1. Y2CdSe4 (space group Fd-3m, #227), at 1 gigapascals: RPBE electron effective mass m* 0.17 m₀
2. SnSb (space group P4/mmm), -0.75% uniaxial strain along [110]: DFT-r2SCAN atomic volume 29 Å³ per atom [experiment: unstrained SnSb (Fm-3m): volume = 28.79 Å³/atom (diffraction)]
3. TiRuNi2Si8 (space group P2/m), at 6 GPa: DFT-r2SCAN atomic volume 14 Å³ per atom
4. Sr2HfRuO6 (space group C2/m, #12), -1% isotropic strain within the (001) plane: MACE-MPA-0 (machine-learned potential) strain energy 1.859 meV atom⁻¹, mean in-plane stress σ_∥ (positive = tensile) -2.247 GPa
5. CsTlPb2F6 (space group R3, #146), +0.5% isotropic strain within the (0001) plane: DFT-PBE calculated lowest direct band-gap energy E_dir 4.019 eV
6. Sn5S3Se7 (space group Cm), +6.75% shear strain between [010] and [100]: LAK calculated lowest direct band-gap energy E_dir 1.184 eV
7. InS (space group P63/mmc): PET-MAD-S 1.6+D3(BJ) (machine-learned potential) atomic volume 26 Å³ per atom [experiment: InS (Pnnm): volume = 23.29 Å³/atom (diffraction)]
8. ordered AlP0.25As0.75 (space group Amm2, #38), -0.8% isotropic strain within the (001) plane: DFT-PBEsol calculated lowest direct band-gap energy E_dir 1.302 eV
9. tetragonal zinc fluoride, uniaxial strain ε = -3% along [001]: DFT-r2SCAN electron effective mass m* 0.45 m₀
10. NiPb3P4 (space group I-42m, #121), -1% isotropic strain within the (100) plane: DFT-PBE unit-cell parameter c 11.79 Å, theoretical density 6.439 g cm⁻³, mean nearest-neighbour (NN) spacing 2.381 Å, minimum distance from Pb to its nearest neighbors 2.703 Å, maximum first-shell bond length around lead 2.734 Å, out-of-plane strain ε_⊥ for the (100) orientation 1.197 %
11. ZrTiSe4 (space group P-4m2), at 2 GPa: DFT-PBE (remark: doubtful) electronic density of states near the Fermi level (within about 0.2 eV) 0.117 states/eV per atom
12. strontium subnitride (Sr2N) (space group R-3m, #166), uniaxial strain ε = +0.8% along [0001]: WC (remark: without LO-TO splitting) highest optical phonon frequency at Γ 372 cm^-1
13. MgAg2 (space group Cmcm, #63): r²SCAN+D4 atomic volume 17 Å³ per atom
14. rock-salt niobium carbide (space group Fm-3m, #225): DFT (LDA) electronic density of states near the Fermi level (within about 0.2 eV) 0.353 states/eV per atom, average v_F 8.300 10⁵ m/s, G_Hill 232.7 GPa, Young's modulus (Voigt–Reuss–Hill average) 567.1 GPa, elastic stiffness constant C11 757.4 GPa, elastic stiffness constant C12 124.9 GPa [experiment: shear modulus = 200 GPa (cubic, 293 K), Young's modulus = 580 GPa, C11 = 620 GPa (rock salt, single crystal), C12 = 200 GPa (rock salt, single crystal)]
15. Ru2GaP (space group P21), -3% uniaxial strain along [001], other dimensions held: DFT-PBEsol mean nearest-neighbour (NN) spacing 2.325 Å, minimum distance from Ru to its nearest neighbors 2.283 Å, maximum first-shell bond length around ruthenium 2.494 Å
16. Al3P2As (space group Imm2, #44), +0.8% isotropic strain within the (001) plane: GFN1-xTB (tight binding) strain energy 0.805 meV atom⁻¹, mean in-plane stress σ_∥ (positive = tensile) 0.746 GPa
17. Cu2Sb-type MnAlGe (space group P4/nmm), -3% uniaxial strain along [001]: DFT-PBE total magnetic moment per atom 0.6 μ_B/atom [experiment: unstrained MnAlGe (Cu2Sb type, P4/nmm): saturation moment per atom = 0.567 μB (spontaneous moment)]
18. 24R-silicon carbide: DFT-r2SCAN calculated lowest direct band-gap energy E_dir 3.247 eV [experiment: SiC (3C, F-43m): smallest direct gap = 6.0 eV (298 K)]
19. AuZn3 (space group P-6m2), on the lattice of AuCu3: DFT-PBEsol electronic density of states near the Fermi level (within about 0.2 eV) 0.208 states/eV per atom, average v_F 10.51 10⁵ m/s
20. ordered Sn0.125Si0.375Ge0.5 (space group Pmm2, #25), -4.5% isotropic strain within the (001) plane: DFT-r2SCAN calculated E_gap 0.0 eV
21. anatase TiO2 (space group I41/amd): mBJ electron effective mass m* 0.84 m₀ [experiment: electron mass = 1 m_e (anatase, smallest effective mass, slightly oxygen-deficient)]
22. HfSiC2 (space group R3m, #160): HSE06@PBE calculated E_gap 2.1 eV
23. ordered IrNi3Ge0.5Si1.5 (space group Pm, #6): DFT (LDA) electronic density of states near the Fermi level (within about 0.4 eV) 0.412 states/eV per atom
24. β-indium monoselenide, -1.5% isotropic strain within the (0001) plane: r²SCAN+D3(BJ)-ATM calculated lowest direct band-gap energy E_dir 1.169 eV [experiment: unstrained InSe (P63/mmc): band gap = 1.34 eV (12 K, photoluminescence)]